Computed values

compound; space group; functional; result; observed
Ta2W2C3N; #42; DFT-PBE; "density 14.84 g cm⁻³; mean nearest-neighbor separation 2.213 Å; a 5.735 Å; unit-cell edge length b 5.926 Å; cell length c 10.27 Å; mean nearest-neighbour (NN) distance of nitrogen for a coordination number of 6 2.234 Å"; -
ScGaO3; #155; DFT-r2SCAN; "density 5.022 g cm⁻³; mean nearest-neighbor separation 2.000 Å; a 5.166 Å; cell length c 13.96 Å; mean nearest-neighbour (NN) distance of gallium for a coordination number of 6 2.027 Å"; -
TiRu; R-3m; DFT-PBEsol; "density 8.764 g cm⁻³; mean nearest-neighbor separation 2.636 Å; mean nearest-neighbour (NN) distance of titanium for a coordination number of 8 2.637 Å"; -
Sc3Al2N5; Immm; DFT (LDA); "density 4.325 g cm⁻³; mean nearest-neighbor separation 2.106 Å; a 3.023 Å; unit-cell edge length b 4.352 Å; cell length c 15.11 Å; mean nearest-neighbour (NN) distance of aluminum for a coordination number of 6 2.122 Å"; -
Sc3InGaN5; #8; DFT-PBE; "density 5.610 g cm⁻³; mean nearest-neighbor separation 2.210 Å; a 10.60 Å; unit-cell edge length b 3.193 Å; cell length c 7.779 Å; interaxial angle β in the conventional cell 118.8 degrees"; -
In2ScSbSe3Te3; #44; DFT-PBEsol; "density 6.204 g cm⁻³; mean nearest-neighbor separation 2.832 Å; a 4.042 Å; unit-cell edge length b 5.873 Å; cell length c 22.91 Å; mean nearest-neighbour (NN) distance of antimony for a coordination number of 6 3.013 Å"; -
Cu7AgCd4; #38; DFT-PBE; "density 8.903 g cm⁻³; mean nearest-neighbor separation 2.636 Å; a 8.091 Å; unit-cell edge length b 5.078 Å; cell length c 9.100 Å; mean nearest-neighbour (NN) distance of copper for a coordination number of 6 2.546 Å"; -
Sc4InB2N7; Cm; DFT-PBE; "density 4.150 g cm⁻³; mean nearest-neighbor separation 1.869 Å; a 13.45 Å; unit-cell edge length b 3.017 Å; cell length c 8.388 Å; interaxial angle β in the conventional cell 103.1 degrees"; -
Bi2SbAs; #6; DFT-PBEsol; "density 8.464 g cm⁻³; mean nearest-neighbor separation 2.871 Å; mean nearest-neighbour (NN) distance of antimony for a coordination number of 6 3.131 Å; mean nearest-neighbour (NN) distance of arsenic for a coordination number of 6 3.128 Å"; -
Zr2SnGeO8; #71; DFT (LDA); "density 6.006 g cm⁻³; mean nearest-neighbor separation 1.962 Å; a 6.244 Å; unit-cell edge length b 6.637 Å; cell length c 6.695 Å; mean nearest-neighbour (NN) distance of tin for a coordination number of 6 2.065 Å"; -
Cu4BiAsP2S4; #6; DFT-PBEsol; "density 5.275 g cm⁻³; mean nearest-neighbor separation 2.240 Å; a 5.333 Å; unit-cell edge length b 3.804 Å; cell length c 11.30 Å; interaxial angle β in the conventional cell 90.09 degrees"; -
SrPbHfTiO6; Pmmm; DFT-PBEsol; "density 7.965 g cm⁻³; mean nearest-neighbor separation 2.140 Å; a 4.031 Å; unit-cell edge length b 5.635 Å; cell length c 5.665 Å; mean nearest-neighbour (NN) distance of strontium for a coordination number of 12 2.822 Å"; -
Sr3CdF8; #221; DFT-PBEsol; "density 4.791 g cm⁻³; mean nearest-neighbor separation 2.415 Å; a 5.675 Å; mean nearest-neighbour (NN) distance of cadmium for a coordination number of 8 2.393 Å; mean nearest-neighbour (NN) distance of strontium for a coordination number of 8 2.479 Å"; -
Na4BiSb3Se8; #166; DFT-PBE; "density 5.071 g cm⁻³; mean nearest-neighbor separation 2.951 Å; a 8.420 Å; cell length c 20.77 Å; mean nearest-neighbour (NN) distance of bismuth for a coordination number of 6 2.966 Å; mean nearest-neighbour (NN) distance of antimony for a coordination number of 6 2.918 Å"; -
ZrAl2Ru3; #164; DFT-PBEsol; "density 8.583 g cm⁻³; mean nearest-neighbor separation 2.599 Å; a 4.354 Å; cell length c 5.285 Å; mean nearest-neighbour (NN) distance of zirconium for a coordination number of 8 2.682 Å; mean nearest-neighbour (NN) distance of aluminum for a coordination number of 8 2.648 Å"; -
In2GaSc2AlN6; Cm; DFT-PBE; "density 5.037 g cm⁻³; mean nearest-neighbor separation 2.004 Å; a 5.943 Å; unit-cell edge length b 10.33 Å; cell length c 5.372 Å; interaxial angle β in the conventional cell 90.13 degrees"; -
Na2GeO3; #36; DFT-PBE; "density 3.194 g cm⁻³; mean nearest-neighbor separation 1.949 Å; a 10.96 Å; unit-cell edge length b 6.314 Å; cell length c 5.007 Å; mean nearest-neighbour (NN) distance of germanium for a coordination number of 4 1.791 Å"; density 3.31 g/cm³ (orthorhombic), a = 10.845, b = 6.224, c = 4.918 Å (diffraction, on the paper's own axes)
Al3GaN2P2; #156; DFT-PBEsol; "density 3.290 g cm⁻³; mean nearest-neighbor separation 2.030 Å; a 3.478 Å; cell length c 11.60 Å; average nearest-neighbor distance for aluminum atoms 1.950 Å; average nearest-neighbor distance for gallium atoms 2.084 Å"; -
Pb2MoWO8; #82; DFT-PBE; "density 7.280 g cm⁻³; mean nearest-neighbor separation 1.937 Å; a 5.524 Å; cell length c 12.29 Å; mean nearest-neighbour (NN) distance of tungsten for a coordination number of 4 1.799 Å; mean nearest-neighbour (NN) distance of molybdenum for a coordination number of 4 1.787 Å"; PbMo0.5W0.5O4 (alloy, tungstenian wulfenite (chillagite), I41/a): density 7.5 g/cm³ (single crystal, natural mineral, specific gravity, W:Mo about 1:1)
HfZr7C6N2; #12; DFT-r2SCAN; "density 7.462 g cm⁻³; mean nearest-neighbor separation 2.316 Å; a 11.44 Å; unit-cell edge length b 6.610 Å; cell length c 5.723 Å; interaxial angle β in the conventional cell 109.4 degrees"; -
BPSO3; #1; DFT-PBEsol; "density 2.627 g cm⁻³; mean nearest-neighbor separation 1.559 Å; a 4.411 Å; unit-cell edge length b 4.558 Å; cell length c 4.975 Å; mean nearest-neighbour (NN) distance of oxygen for a coordination number of 2 1.507 Å"; -
ZnCdIn4O8; #216; DFT-PBEsol; "density 6.792 g cm⁻³; mean nearest-neighbor separation 2.128 Å; a 9.078 Å; mean nearest-neighbour (NN) distance of zinc for a coordination number of 4 2.063 Å; mean nearest-neighbour (NN) distance of cadmium for a coordination number of 4 2.165 Å"; -
InGaNAs; #26; DFT-PBEsol; "density 6.142 g cm⁻³; mean nearest-neighbor separation 2.175 Å; a 3.570 Å; unit-cell edge length b 6.589 Å; cell length c 6.286 Å; mean nearest-neighbour (NN) distance of indium for a coordination number of 2 2.185 Å"; -
In2AlGaO6; #8; DFT-PBEsol; "density 6.175 g cm⁻³; mean nearest-neighbor separation 1.927 Å; a 12.08 Å; unit-cell edge length b 3.168 Å; cell length c 5.978 Å; interaxial angle β in the conventional cell 96.86 degrees"; -
Cd2Al3GaS8; #5; DFT-r2SCAN; "density 3.301 g cm⁻³; mean nearest-neighbor separation 2.299 Å; a 7.917 Å; unit-cell edge length b 10.15 Å; cell length c 7.916 Å; interaxial angle β in the conventional cell 90.00 degrees"; -
CdZrNi2In; Cmmm; DFT-PBEsol; "density 8.715 g cm⁻³; mean nearest-neighbor separation 2.572 Å; a 9.535 Å; unit-cell edge length b 9.838 Å; cell length c 3.541 Å; mean nearest-neighbour (NN) distance of cadmium for a coordination number of 6 2.714 Å"; -
CaHfS3; #155; DFT-PBE; "density 4.412 g cm⁻³; mean nearest-neighbor separation 2.599 Å; a 6.780 Å; cell length c 17.85 Å; mean nearest-neighbour (NN) distance of hafnium for a coordination number of 6 2.568 Å"; -
Ag2AlInW4O16; #3; DFT-r2SCAN; "density 7.703 g cm⁻³; mean nearest-neighbor separation 1.888 Å; a 4.989 Å; unit-cell edge length b 5.780 Å; cell length c 10.08 Å; interaxial angle β in the conventional cell 90.42 degrees"; -
Li4AlGa3C4; #215; DFT-PBEsol; "density 4.341 g cm⁻³; mean nearest-neighbour (NN) distance of aluminum for a coordination number of 4 2.102 Å"; -
CsLiBrCl; #129; DFT-PBE; "density 3.281 g cm⁻³; mean nearest-neighbor separation 2.725 Å; a 5.150 Å; cell length c 9.738 Å; average nearest-neighbor distance for bromine atoms 2.727 Å; average nearest-neighbor distance for chlorine atoms 2.338 Å"; -
Te3Se; Im-3m; DFT-PBEsol; "density 6.647 g cm⁻³; mean nearest-neighbor separation 3.067 Å; a 6.133 Å; mean nearest-neighbour (NN) distance of tellurium for a coordination number of 6 3.067 Å; mean nearest-neighbour (NN) distance of selenium for a coordination number of 6 3.067 Å"; -
Zr2TiC3; Immm; DFT-PBE; "density 6.059 g cm⁻³; mean nearest-neighbor separation 2.271 Å; a 3.251 Å; unit-cell edge length b 4.610 Å; cell length c 9.738 Å; mean nearest-neighbour (NN) distance of zirconium for a coordination number of 6 2.317 Å"; -